Crystal; Space group; Case; observed; Functional; Remark; Theoretical energy band gap [eV]
ZnIn3P4; P-43m; -; -; r2SCAN+rVV10; -; 0.0
Cs2Mg2Mo3O12; P213; -; -; r²SCAN; -; 4.7
KNaPbPt2Ir4B7N7Te12; P3; -; -; HSE06; without spin-orbit coupling; 0.4
Sc5Hf2Ta3Os10; R-3m; -; -; r²SCAN; -; 0.0
TlAgMgCdSe4; P3m1; -; -; r²SCAN; -; 0.0
Pb8Ti15MoO40; Pm; -; -; r2SCANh; -; 1.7
Ta2W2O11; R-3m; -; -; HSE06; -; 4.3
ordered In0.5Ga0.5Sb; Pna2_1; -; In0.5Ga0.5Sb (alloy, F-43m): band gap 0.43 eV; HSE06; -; 0.5
BaBiO3; P-1; -; -; HSE06; -; 1.3
Ba16Al7TiSnSb7S40; Cm; -; -; HSEsol; -; 1.9
Bi2PdO4; P4/ncc; -; -; r2SCANh; -; 1.1
CaSnSiO5; C2/c; -; -; HSE06; -; 5.3
silver sulfobromide; Cm; spin-restricted; Ag3SBr (cubic anti-perovskite, Pm-3m): band gap 0.97 eV (film, photothermal deflection spectroscopy); r2SCANh; -; 1.6
arsenopyrite-type FeAsSe; -; -; band gap 0.6 eV (arsenopyrite type, ceramic, thermal gap, from data at 600-900 K, resistivity versus temperature); r²SCAN; -; 0.6
MgAl3As3Te; Pca2_1; -; -; HSE06; -; 2.4
FeCo3Si4; R3; -; -; r²SCAN; -; 0.0
Ca2AgAsSe; P63/mmc; -; -; HSE06; -; 1.0
Zn16ReP7N24; P1; spin-restricted; -; r2SCANh; -; 1.4
monoclinic alite (C3S); Cm; -; -; HSE06; -; 5.4
Rb2WSb6O18(IO3)2; P-3m1; -; -; HSE06+D3; -; 4.0
Ti2Si3Se; Cmcm; -; -; r²SCAN; -; 0.0
Zn13VO14; P3; -; -; r²SCAN; -; 0.0
LiAgB2S4; I-4; -; -; HSE06; -; 3.0
KNbN2; P4_12_12; -; -; HSE06; -; 2.7
CuGa2AsTe2; I-4m2; -; -; HSE06; -; 0.9
ordered Ba0.5Sr0.5PtO3; P2_1/m; -; -; HSE06; -; 3.6
ZrSe2; P-3m1; -; optical gap 1.2 eV (C6 (CdI2 type), 298 K); HSE06; -; 1.1
W6PoSe6S5; P31m; -; -; HSE06; -; 1.4
Zn6ScTi2O4N5; Cmc2_1; -; -; HSE06; -; 3.5
HfTaC2; R-3m; -; -; HSE06; -; 0.0
PbHf(BO3)2; R-3; -; -; r²SCAN; -; 4.7
barium silicide; Fd-3m; -; BaSi2 (orthorhombic): band gap 1.3 eV (polycrystal, resistivity vs temperature); HSE06; -; 0.0